First-principles data

Crystal  Symmetry  System  experiment  Method  Remark  Result
ordered Sn0.5Ge0.5Se  -  atomically thin sheet, +0.8% in-plane uniaxial strain perpendicular to the shortest lattice vector  -  CHGNet 0.3.0 (machine-learned potential)  -  strain energy 0.078 meV/atom; σ2D (uniaxial, tensile positive) 0.072 N/m
ScGa3Al2N6  P3m1, no. 156  -  -  PBEsol  -  volume per atom 11.5 Å3/atom
YLuTa2O8  P2, no. 3  biaxially strained by +2.4% in the (010) plane, cell otherwise fixed  -  r2SCAN  -  harmonic average of the effective mass of holes over crystal directions 1.468 mₑ; strain energy 17.85 meV/atom; mean in-plane stress (negative in compression) 9.837 GPa
TaNbWC3  P-62m, no. 189  -  -  RPBE  doubtful: it includes the strain energy of another functional's geometry  E − E(P-6 ordering) -0.574 meV/atom
Fe2SSe  -  sheet, -1.5% uniaxial strain along a shortest lattice vector  -  PBEsol  -  calculated bandgap 0.00 eV
tetragonal silicon(IV) sulfide  -  -  volume = 21.34 Å³/atom (diffraction)  SevenNet-l3i5 (machine-learned potential)  -  volume per atom 23.3 Å3/atom
In5Al2GaTe8  C2  -  -  PBEsol  -  volume per atom 29.5 Å3/atom
Cr3GaB4  Pmmm, no. 47  biaxially strained by +3.6% in the (001) plane, cell otherwise fixed  -  PBEsol  -  calculated bandgap 0.00 eV
CaF2-type cobalt disilicide  -  external pressure of 6 GPa  CoSi2 (Fm-3m) at ambient pressure: volume = 12.87 Å³/atom (diffraction)  PBE  -  volume per atom 12.5 Å3/atom
Pt3Cu4Al5  Cmm2, no. 35  in the Co3Cu4Al5 lattice  -  PBE  -  electronic density of states near the Fermi level (within about 0.4 eV) 0.330 states/eV per atom
AlBNAs  P-6m2  -  -  PBE+D3(BJ)  -  unit-cell parameter a 3.257 angstrom; cell length c 6.483 angstrom; density 3.532 g/cm3; ⟨dNN⟩ 1.881 angstrom; min. B–1NN distance 1.881 angstrom; longest B–neighbour distance in the first coordination sphere 1.881 angstrom
fcc elemental iron  Fm-3m, no. 225  -  Young's modulus = 120 GPa (austenite (fcc), 1185 K, dynamic technique), C11 = 154 GPa (fcc, 1428 K), C12 = 122 GPa (fcc, 1428 K), C44 = 77 GPa (fcc, 1428 K); Fe (Im-3m): shear modulus = 83 GPa (298 K)  MEAM (force field)  not the ground state  VRH shear modulus G 42.90 GPa; Young's modulus E in the Hill approximation 118.8 GPa; second-order elastic constant C11 193.4 GPa; second-order elastic constant C12 162.0 GPa; second-order elastic constant C44 81.80 GPa
Ta3CN2  Imm2, no. 44  -  -  LDA  -  electronic density of states near the Fermi level (within about 0.4 eV) 0.233 states/eV per atom
ordered Sc0.5In0.5N  P4/mmm, no. 123  -0.5% uniaxial strain parallel to [110]  -  GW (G0W0 from PBE)  -  calculated bandgap 0.95 eV
WSnS4  P-6m2, no. 187  in the WSnSe4 lattice  -  rev-vdW-DF2  -  ⟨dNN⟩ 2.558 angstrom; average distance from the S site to its 3 nearest neighbors 2.558 angstrom
NbMoCSi  P3m1, no. 156  -  -  PBE  -  formation enthalpy -0.21 eV/atom